Simulation summary

## Ta2NbMo5 (space group I4/mmm, #139)
PET-MAD-S 1.6 (machine-learned potential) results
formation energy per atom: -0.14 eV per atom

## Ca2RuPdZn (space group Imm2, #44)
PET-OMat-S (machine-learned potential) results
remark: without LO-TO splitting
ω_max(Γ): 230 cm⁻¹

## Ru2CoPt4Cu (space group P4/mmm, #123), biaxially strained by -0.5% in the (001) plane
r2SCAN-L results
net magnetic moment μ: 0.56 μ_B/atom

## AgCO3 (space group R-3c, #167), biaxially strained by +1% in the (0001) plane
OFR2 results
N(E) within ~0.2 eV of EF: 0.492 states/eV per atom
strain-induced change in total energy: 0.738 meV/atom
mean in-plane stress (negative in compression): 1.208 GPa

## ZrTaC2 (space group P-3m1)
GGA-PBEsol results
formation energy per atom: -0.81 eV per atom

## BiSbO4 (space group I41/amd, #141)
WC results
hole effective mass mh* harmonically averaged over directions: 0.693 m_e

## Mg3BN3 (space group P4/mmm)
GGA-PBEsol results
lowest optical-branch frequency at the BZ center (negative for an imaginary mode): 145.3 cm⁻¹

## TaSe2 (space group P-6m2), +3.6% shear strain between [1-100] and [0001]
r2SCAN+D3(BJ) results
avg. NN distance rNN: 2.592 Å
smallest first-neighbour distance of selenium: 2.590 Å
distance from selenium to the furthest atom in its first coordination sphere: 2.596 Å

## Cr5B3 (space group I4/mcm, #140), P = 6 GPa
AM05 results
N(E) within ~0.4 eV of EF: 0.799 states/eV per atom

## W2MnPtNi2 (space group P4mm, #99), biaxially strained by -1.6% in the (100) plane
GGA-PBEsol results
c: 11.05 Å
density: 15.78 g/cc
avg. NN distance rNN: 2.588 Å
smallest first-neighbour distance of nickel: 2.572 Å
distance from nickel to the furthest atom in its first coordination sphere: 2.683 Å
out-of-plane strain normal to (100): 1.217 %

## Cd5ZnSSe5 (space group P3m1, #156)
Stillinger-Weber (force field) results
lowest optical-branch frequency at the BZ center (negative for an imaginary mode): 35.52 cm⁻¹

## K4LiCuAsBi (space group Cm, #8)
r2SCAN+rVV10 results
calculated E_gap: 1.04 eV

## Ba2RuHgO6 (space group Fm-3m)
MACE-MPA-0 (machine-learned potential) results
mean atomic volume: 15.4 Å³ per atom

## TlInF2 (space group Amm2, #38)
r2SCAN meta-GGA results
CBM effective mass: 0.47 m_e

## Cd3In (space group Pm-3m), +2.4% biaxial strain in the (001) plane
HSE06 hybrid DFT results
calculated E_gap: 0.00 eV

## Cs2SnF2I4 (space group I4/mmm, #139)
BEEF-vdW results
CBM effective mass: 0.54 m_e

## NaPb2F5 (space group I4/mmm, #139)
rev-vdW-DF2 results
formation energy per atom: -2.41 eV per atom

## FeO (space group I4/mmm, #139), same cell size and shape as FeN
rMS-RPBEl results
net magnetic moment μ: 0.00 μ_B/atom

## Sn4Ge10SiC (space group P1, #1), biaxially strained by -0.75% in the (001) plane
GGA-PBEsol results
mean atomic volume: 23.5 Å³ per atom

## Pb5ZnSeTe5 (space group P3m1, #156)
PET-OMAD-S (machine-learned potential) results
remark: without LO-TO splitting
ω_max(Γ): 130 cm⁻¹

## O1-NiO2, uniaxial strain ∥ [1-100]: -0.8%
DFT-LDA results
remark: doubtful: it relaxed to a cell whose proportions differ from the given one's by over 8%
hole effective mass mh* harmonically averaged over directions: 3.224 m_e
strain-induced change in total energy: 0.678 meV/atom
applied uniaxial stress (σ > 0 for tension): -2.764 GPa

## Au2HgGeS4 (space group Pmn21, #31)
WC results
CBM effective mass: 0.43 m_e

## Na2PtS2 (space group Immm), -0.8% uniaxial strain along [010]
optPBE-vdW results
mean atomic volume: 20.2 Å³ per atom

## ordered Hf1.5Ti0.5Ir3 (space group Amm2, #38)
SG4 results
mean atomic volume: 16.1 Å³ per atom

## Sr2MnNbO6 (space group I4/m, #87)
r2SCAN meta-GGA results
net magnetic moment μ: 0.40 μ_B/atom

## ordered PbSi0.25Ge0.75 (space group R3m, #160)
DFT-LDA results
formation energy per atom: 0.35 eV per atom

## CO2 (space group P42/mnm, #136), P = 1.5 GPa
HSE06+D3 results
mean atomic volume: 13.2 Å³ per atom
experiment: CO2 (Pa-3) at ambient pressure: volume 14.82 Å³/atom (150 K, diffraction)

## C7H6N2 (space group P21, #4)
sX-LDA results
calculated E_gap: 3.91 eV

## Ni5GaP (space group P4/mmm, #123), biaxially strained by +1% in the (100) plane
v2-sregTM results
N(E) within ~0.2 eV of EF: 0.186 states/eV per atom

## CsNa2AsO4 (space group I-42m, #121)
GGA-PBEsol results
remark: doubtful
hole effective mass mh* harmonically averaged over directions: 1.824 m_e

## Ta6Pt7 (space group R-3m, #166)
PET-OMat-S (machine-learned potential) results
incompressibility: 235 GPa

## MgTi2Pt9 (space group P4/mmm, #123)
HSE06 hybrid DFT results
formation energy per atom: -0.95 eV per atom